DFT results

filled skutterudite LaFe4Sb12 by PBE+D3 => longitudinal wave velocity vl 4.72 km s⁻¹, S-wave velocity VS 2.77 km s⁻¹, θ_Debye 324 K; vs experiment: longitudinal speed of sound 4.6 km/s (skutterudite, 298 K, 99% dense), transverse speed of sound 2.71 km/s (skutterudite, 298 K, 99% dense), Debye temperature 305 K
YNiSi3 in No. 65 by r2SCAN+D3 => longitudinal wave velocity vl 7.38 km s⁻¹, S-wave velocity VS 4.49 km s⁻¹, θ_Debye 585 K; vs experiment: Debye temperature 466 K (orthorhombic Cmmm, single crystal, calorimetric, thermal relaxation calorimetry)
gamma-Si3N4 in Fd-3m by OFR2 => longitudinal wave velocity vl 12.7 km s⁻¹, S-wave velocity VS 8.00 km s⁻¹, θ_Debye 1279 K; vs experiment: longitudinal speed of sound 12.55 km/s (cubic spinel (gamma), ceramic, Brillouin scattering), transverse speed of sound 7.84 km/s (cubic spinel (gamma), ceramic, Brillouin scattering); Si3N4 (phase not stated): Debye temperature 1150 K
In4Se3 in Pnnm by BEEF-vdW => longitudinal wave velocity vl 2.73 km s⁻¹, S-wave velocity VS 1.58 km s⁻¹, θ_Debye 165 K; vs experiment: longitudinal speed of sound 3.15 km/s (polycrystal, ultrasonic measurement), transverse speed of sound 1.81 km/s (polycrystal, ultrasonic measurement), Debye temperature 198 K (from elastic constants, ultrasonic pulse-echo)
hcp Hf by revTPSS => longitudinal wave velocity vl 3.78 km s⁻¹, S-wave velocity VS 2.09 km s⁻¹, θ_Debye 248 K; vs experiment: longitudinal speed of sound 3840 m/s (polycrystal), transverse speed of sound 2000 m/s (hcp), Debye temperature 252 K (compiled low-temperature limit)
CrB-type ZrNi by rVV10 => longitudinal wave velocity vl 5.07 km s⁻¹, S-wave velocity VS 2.23 km s⁻¹, θ_Debye 285 K; vs experiment: Debye temperature 270 K (CrB type)
hexagonal VSi2 by PBEsol => longitudinal wave velocity vl 9.11 km s⁻¹, S-wave velocity VS 5.72 km s⁻¹, θ_Debye 809 K; vs experiment: longitudinal speed of sound 8.757 km/s (ultrasonic), transverse speed of sound 5.535 km/s (ultrasonic), Debye temperature 665 K (calorimetric, low-temperature specific heat)
zinc-blende CdS in F-43m by revTPSS => longitudinal wave velocity vl 4.03 km s⁻¹, S-wave velocity VS 1.82 km s⁻¹, θ_Debye 204 K; vs experiment: CdS (P63mc): longitudinal speed of sound 4.5 km/s (300 K), Debye temperature 216 K (calorimetric, low-temperature limit, T = 0; Mn impurity present); CdS (hexagonal, class 6mm, P63mc): transverse speed of sound 1800 m/s (piezoelectrically stiffened shear mode v4D)
1T-NiTe2 in No. 164 by OFR2 => longitudinal wave velocity vl 3.46 km s⁻¹, S-wave velocity VS 1.88 km s⁻¹, θ_Debye 212 K
B1 RbI by r2SCAN+rVV10 => longitudinal wave velocity vl 2.38 km s⁻¹, S-wave velocity VS 1.28 km s⁻¹, θ_Debye 107 K; vs experiment: longitudinal speed of sound 2.24 km/s (298 K), transverse speed of sound 1.198 km/s (298 K), Debye temperature 102 K (from elastic constants)
fluorite-type PbF2 by RPBE => longitudinal wave velocity vl 3.42 km s⁻¹, S-wave velocity VS 1.69 km s⁻¹, θ_Debye 212 K; vs experiment: longitudinal speed of sound 3.431 km/s (fluorite, single crystal, 300 K, Hill average of single-crystal constants, ultrasonic pulse), transverse speed of sound 1.7 km/s (fluorite, 298 K, Hill average of single-crystal elastic constants, resonance), Debye temperature 219 K (cubic)
trogtalite (CoSe2) by rVV10 => longitudinal wave velocity vl 4.91 km s⁻¹, S-wave velocity VS 2.82 km s⁻¹, θ_Debye 359 K; vs experiment: Debye temperature 345 K (calorimetric, low-temperature specific heat)
rhombohedral B4C in No. 166 by PBE+D3 => longitudinal wave velocity vl 13.7 km s⁻¹, S-wave velocity VS 8.41 km s⁻¹, θ_Debye 1419 K; vs experiment: longitudinal speed of sound 13.9 km/s (ceramic, density 2.51 g/cm3), transverse speed of sound 8.65 km/s (ceramic, hot pressed, 99.5% dense, ultrasonic), Debye temperature 1300 K (rhombohedral)
Eu in Im-3m by revPBE => longitudinal wave velocity vl 2.03 km s⁻¹, S-wave velocity VS 1.16 km s⁻¹, θ_Debye 98.0 K; vs experiment: Eu (phase not stated): Debye temperature 118 K (from elastic constants, value at 0 K)
EuZn2P2 in No. 164 by r²SCAN => longitudinal wave velocity vl 4.80 km s⁻¹, S-wave velocity VS 2.84 km s⁻¹, θ_Debye 345 K
LaIn3 in No. 221 by vdW-DF3-opt2 => longitudinal wave velocity vl 3.52 km s⁻¹, S-wave velocity VS 1.96 km s⁻¹, θ_Debye 217 K; vs experiment: Debye temperature 168.5 K (calorimetric, from lattice specific heat above 20 K)
spinel CdCr2Se4 by PBE+D3 (remark: D3 may have made this false) => longitudinal wave velocity vl 4.30 km s⁻¹, S-wave velocity VS 2.04 km s⁻¹, θ_Debye 242 K; vs experiment: Debye temperature 360 K (spinel, 90 K)
Ca3Al2Si3O12 in No. 230 by vdW-DF-cx => longitudinal wave velocity vl 9.13 km s⁻¹, S-wave velocity VS 5.34 km s⁻¹, θ_Debye 807 K; vs experiment: longitudinal speed of sound 9.331 km/s (295 K, Voigt-Reuss-Hill average of measured elastic constants), transverse speed of sound 5.453 km/s (grossular garnet, 300 K, isotropic average from elastic moduli), Debye temperature 824 K (grossular garnet, 300 K)
AlB2-type CrB2 in P6/mmm by r2SCAN+D4 => longitudinal wave velocity vl 9.83 km s⁻¹, S-wave velocity VS 6.25 km s⁻¹, θ_Debye 1024 K; vs experiment: Debye temperature 570 K (calorimetric, low temperature, acoustic modes only convention, low-temperature heat capacity)
bcc V by AM05 => longitudinal wave velocity vl 6.14 km s⁻¹, S-wave velocity VS 2.39 km s⁻¹, θ_Debye 334 K; vs experiment: longitudinal speed of sound 6 km/s (polycrystal, 293 K), transverse speed of sound 2775 m/s (polycrystal), Debye temperature 380 K (compiled low-temperature limit)
fcc Ca by r²SCAN => longitudinal wave velocity vl 4.40 km s⁻¹, S-wave velocity VS 2.43 km s⁻¹, θ_Debye 220 K; vs experiment: longitudinal speed of sound 4180 m/s, or 4.18 km/s (α (Cu type, fcc)), transverse speed of sound 2.49 km/s, Debye temperature 230 K (fcc, low-temperature value)
body-centered tetragonal In by rev-vdW-DF2 => longitudinal wave velocity vl 2.57 km s⁻¹, S-wave velocity VS 0.996 km s⁻¹, θ_Debye 107 K; vs experiment: longitudinal speed of sound 2.56 km/s (polycrystal, 293 K), transverse speed of sound 0.74 km/s (293 K), Debye temperature 109 K (tetragonal)
pyrite FeS2 in Pa-3 by AM05 => longitudinal wave velocity vl 8.56 km s⁻¹, S-wave velocity VS 5.39 km s⁻¹, θ_Debye 756 K; vs experiment: longitudinal speed of sound 8.1 km/s (pyrite, isotropic polycrystalline average), transverse speed of sound 5.01 km/s (from the shear modulus and density), Debye temperature 645 K (from Debye-type fit to thermal expansion)
Nb2CAs MAX phase by revTPSS => longitudinal wave velocity vl 6.98 km s⁻¹, S-wave velocity VS 4.02 km s⁻¹, θ_Debye 544 K; vs experiment: Debye temperature 520 K (211 MAX phase, calorimetric)